Simulation summary

hybrid DFT (HSE06) gives tetragonal bismuth oxyfluoride (space group #84) a computed bandgap energy of 4.26 eV. As measured, BiOF (P4/nmm) has a band gap of 3.64 eV (optical gap).